DFT results

formula, space group, case, functional, result, lab value
Al4Te2SeS, -, isolated sheet, DFT-PBEsol, heat of formation -0.47 eV per atom, -
ZrSiC2, P63mc, "-3% biaxial strain in the (0001) plane, other dimensions held", optB88-vdW, m_h* (harmonic average over directions) 0.589 m_e; energy difference ΔE with respect to the unstrained lattice 29.47 meV per atom; average in-plane stress (tensile positive) -12.31 GPa, -
EuO, Fm-3m, -0.5% uniaxial strain along [111], LAK, magnetization M 3.50 μ_B/atom, "unstrained EuO (NaCl type, Fm-3m): saturation moment per atom = 3.5 μB (0 K)"
VMnP2, No. 31, "uniaxial ε_[100] = -3%, ε_⊥ = 0", AM05, electronic density of states near the Fermi level (within about 0.2 eV) 0.776 states/eV per atom; energy difference ΔE with respect to the unstrained lattice 9.617 meV per atom; uniaxial tensile stress (negative in compression) -8.799 GPa, -
MoWS3Se, No. 156, +1% biaxial (0001) strain at constant perpendicular cell length, PBE+D3(BJ), mean nearest-neighbor separation 2.432 Å; shortest S–neighbor distance in the first coordination shell 2.404 Å; maximum distance from S to its first-shell neighbors 2.421 Å, -
SC16 gallium arsenide, -, -1.5% isotropic strain within the (111) plane, DFT (LDA), average volume per atom 20.0 Å^3/atom, unstrained GaAs (F-43m): volume = 22.59 Å³/atom (diffraction)
Ag2Ca2SbAs, Pmm2, -, revTPSS, average volume per atom 24.2 Å^3/atom, -
h-BN, P63/mmc, -2.4% biaxial strain in the (0001) plane, rev-vdW-DF2, average volume per atom 8.5 Å^3/atom, unstrained BN (P63/mmc): volume = 9.04 Å³/atom (diffraction)